Crystal & Space group & Case & Functional & Average volume per atom [Å3/atom] & experiment \\
\hline
monoclinic Ni₄Al₂BiSb & Pm, no. 6 & +0.5% strain applied along the [001] axis & DFT-LDA & 14 & - \\
monoclinic ScAlO₃ & C2/m, no. 12 & biaxially strained by -1.6% in the (001) plane & rigid-ion Morse (force field) & 11 & unstrained ScAlO3 (Pnma): volume 9.30 Å³/atom (283 K, diffraction) \\
rhombohedral NaInO₂ & R3̄m, no. 166 & - & DFT (PBEsol) & 12 & - \\
orthorhombic Cd₃SSe₂ & Imm2, no. 44 & - & Stillinger-Weber (force field) & 27 & - \\
orthorhombic RbThCuS₃ & Cmcm, no. 63 & - & r2SCAN meta-GGA & 26 & - \\
trigonal CoNi₂Si₆ & P3̄m1, no. 164 & -2.4% strain applied along the [0001] axis & GFN1-xTB (tight binding) & 14 & - \\
α-LiAlO2 & R-3m & -0.75% biaxial strain in the (0001) plane & PBE+D4 & 8 & unstrained LiAlO2 (P41212): volume 10.52 Å³/atom (diffraction) \\
lautite (CuAsS) & - & - & r2SCAN meta-GGA & 19 & volume 19.37 Å³/atom (diffraction) \\